| formula | space group | system | observed | theory | result |
|---|---|---|---|---|---|
| magnesium mercury zinc telluride (MgHg3ZnTe5) | #160 | uniaxial strain ε = +2.4% along [11-20] | - | r²SCAN | lowest ω_opt(Γ) (< 0 if imaginary) 16.43 cm-1 |
| Hf-Cu-Al compound HfCu4Al | #216 | - | - | r²SCAN | E_f -0.20 eV atom⁻¹ |
| LaPtGe2Si | #107 | - | - | r2SCAN+rVV10 | volume per atom 19.4 Å³ per atom |
| AuGeSb | #198 | - | - | OFR2 | calculated VBM–CBM gap 0.00 eV |
| GaAl3AsSb3 | #38 | 4 GPa | - | WC | calculated VBM–CBM gap 0.00 eV |
| molybdenum zinc carbide (Mo2ZnC) | #187 | - | - | PET-OMAD-S (machine-learned potential) | lowest ω_opt(Γ) (< 0 if imaginary) 112.4 cm-1 |
| rubidium potassium calcium phosphide (RbKCa2P2) | #99 | - | - | rSCAN | E_f -0.93 eV atom⁻¹ |
| magnesium tin nitride | #122 | - | - | GGA-PBEsol | E_f -0.45 eV atom⁻¹ |
| In-Sn compound InSn2 | #58 | - | - | PET-MAD-S 1.6 (machine-learned potential) | E_f 0.19 eV atom⁻¹ |
| hafnium zirconium gallium oxide (Hf5ZrGa3O3) | #8 | - | - | r²SCAN | ρ_calc 11.15 g cm⁻³; average nearest-neighbor distance 2.435 angstrom; a-axis lattice constant 5.374 angstrom; unit cell dimension b 9.310 angstrom; c-axis length 7.604 angstrom; conventional unit cell angle β 103.6 degrees |
| molybdenum zinc indium carbide (Mo4ZnInC2) | #187 | - | - | PET-MAD-S 1.6 (machine-learned potential) | lowest ω_opt(Γ) (< 0 if imaginary) 65.33 cm-1 |
| strontium stannate | #167 | - | SrSnO3 (Pnma): volume 13.13 Å³/atom (diffraction) | MACE-MPA-0 (machine-learned potential) | volume per atom 13.7 Å³ per atom |